Q: What does vdW-DF2 give for potassium tungstate (K2WO4) (C2/m)?
A: The volume is 19.2 Å³ per atom.
Measurements on K2WO4 (C2/m) find a volume of 18.36 Å³/atom (diffraction).

Task: estimate the PBE0 result for Cs2PdSe8 (I41/acd).
Answer: volume 35.4 Å³ per atom

Task: estimate the BEEF-vdW result for scheelite YLF.
Answer: volume 12.6 Å³ per atom
Experiment gives it a volume of 11.93 Å³/atom (diffraction).

Task: estimate the r²SCAN+D3 result for EuIrGe3 (I4mm).
Answer: volume 19.4 Å³ per atom